Simulation summary

At the optB88-vdW level, ε-Ag₃Sn shows a volume of 20 Å³/atom. Experiment gives Ag3Sn (Pmmn) a volume of 18.49 Å³/atom (diffraction).

According to MACE-MPA-0 (machine-learned potential), TiBr₃ (titanium bromide) [#148] (remark: doubtful: it includes the strain energy of another functional's geometry) has a formation energy of -1.4 eV/atom. When it is measured, the formation enthalpy is -553 kJ/mol, or -1.43 eV/atom (BiI3 type).